Calculated properties

Q: What does DFT-r2SCAN give for HfGe2 (Cmcm)?
A: The cell volume per atom is 17.8 A^3/atom.
When HfGe2 (Cmcm) is measured, the volume is 18.03 Å³/atom (diffraction).

Q: What does DFT-r2SCAN give for CsSrH3 (Pm-3m, #221)?
A: The cell volume per atom is 23.0 A^3/atom.

Task: estimate the DFT-r2SCAN result for Li4TiSiO6 (Cm, #8).
Answer: cell volume per atom 10.4 A^3/atom

Task: estimate the DFT-PBE result for Nb5S (Amm2, #38).
Answer: cell volume per atom 17.4 A^3/atom